DFT results

In experiments on AlGaO3 (alloy, R-3c), the band gap is 6.45 eV (film, XPS energy-loss onset). r2SCAN gives AlGaO3 [R3m] a computed smallest direct gap of 3.803 eV.
PBE+D3(BJ) gives AgO4I [I-42m] (under biaxial strain of +2% in the (001) plane) an energy relative to the unstrained cell of 2.105 meV/atom and a mean in-plane stress, positive in tension of 1.154 GPa.
When BaO2 (I4/mmm) is measured, the formation enthalpy is -634.3 kJ/mol (single crystal, 298 K). PBEsol gives tetragonal barium peroxide an energy of formation of -1.97 eV/atom.
r2SCAN gives a sheet of MgGaAlS4 (remark: doubtful: it includes the strain energy of another functional's geometry) an energy of formation of -1.01 eV/atom.
PET-MAD-S 1.6 (machine-learned potential) predicts that GeTi3O8 [P-4m2] has a volume of 11.2 Å³/atom.
PBE predicts that Mn3CdTe4 [P-3m1] (spin polarisation off) has a lattice constant a of 4.185 Å, a lattice constant c of 10.85 Å, a density of 7.949 g/cm³ and a mean distance to the nearest neighbour of 2.599 Å.
MACE-MPA-0 (machine-learned potential) gives In3PSb2 [Imm2] a volume of 32.5 Å³/atom.
PET-MAD-S 1.6 (machine-learned potential) predicts that ordered In0.5Al0.5As0.5Sb0.5 [Pm] has a volume of 28.7 Å³/atom.
PET-OMAD-S (machine-learned potential) predicts that NbTaO5 [I4mm] has a volume of 18.8 Å³/atom.
EAM (force field) gives Co3Ni4Cu [P4mm] (+2% uniaxial strain along [100], other dimensions held) an energy relative to the unstrained cell of 3.804 meV/atom and a uniaxial stress, positive in tension of 5.235 GPa.
PET-OMAD-S (machine-learned potential) gives Zr2Ga3Al3 [I-4m2] a volume of 16.7 Å³/atom.
r2SCAN+rVV10 gives α-molybdenum trichloride (under biaxial strain of -3.6% in the (001) plane) a net moment of 0.00 μB/atom.
LDA gives CoPtNi [Imm2] (+0.75% uniaxial strain along [100]) a density of states within about 0.2 eV of the Fermi level of 1.014 states/eV per atom, a mean Fermi velocity of 3.071 10⁵ m/s, a spin polarisation near the Fermi level of -55.49 % and a largest spin moment on one atom of 1.774 μB.
WC predicts that Zn2CdS2Se [P3m1] has a hole mass (harmonic mean over directions) of 0.332 m_e.
Experimentally, PbTiO3 (I4/m) has a = 12.385, c = 3.82 Å (293 K, synchrotron powder diffraction). Experimentally, PbTiO3 (macedonite, tetragonal perovskite, P4mm) has a density of 7.82 g/cm³. PBEsol predicts that pre-perovskite PbTiO3 [I4/m] has a lattice constant a of 12.38 Å, a lattice constant c of 3.777 Å, a density of 6.954 g/cm³, a mean distance to the nearest neighbour of 1.916 Å, a shortest distance from Ti to its first shell of neighbours of 1.773 Å and a longest distance from Ti to its first shell of neighbours of 1.951 Å.
PBEsol predicts that KMgSb [P4/nmm] has a lowest optical phonon at the zone centre (negative if imaginary) of 76.00 cm⁻¹.